DFT results

Formula & Symmetry & Functional & Mean atomic volume [Å^3/atom] & experiment \\
\hline
RbDyHgTe$_3$ & Cmcm & DFT (r2SCAN) & 36.1 & - \\
zirconium triselenide & P2$_1$/m & r2SCAN+D4 & 24.4 & volume 23.74 Å³/atom (diffraction) \\
WRu3In2 & Cmmm & DFT (r2SCAN) & 15.9 & - \\
Ti$_3$Ga$_3$Al$_2$ & Pmmm & DFT (r2SCAN) & 15.6 & - \\
pyrite-type Ir$_3$Te$_8$ & R-3 & DFT (r2SCAN) & 25.0 & - \\
CaAg$_2$SiS$_4$ & I222 & hybrid DFT (HSE06) & 21.5 & - \\
GaNbV$_2$O$_8$ & Cm & hybrid DFT (HSE06) & 12.0 & - \\
Mn2Co3Ga & Immm & DFT (r2SCAN) & 11.4 & - \\
Cs$_2$AlHF$_4$ & Pnma & DFT (r2SCAN) & 17.6 & - \\
CuHg$_2$InSe$_4$ & Cm & r2SCANh & 26.8 & - \\
α-lithium oxide & - & hybrid DFT (HSE06) & 7.9 & volume 8.26 Å³/atom (diffraction) \\
Y$_3$ZrRh$_4$ & P4/mmm & DFT (r2SCAN) & 19.4 & - \\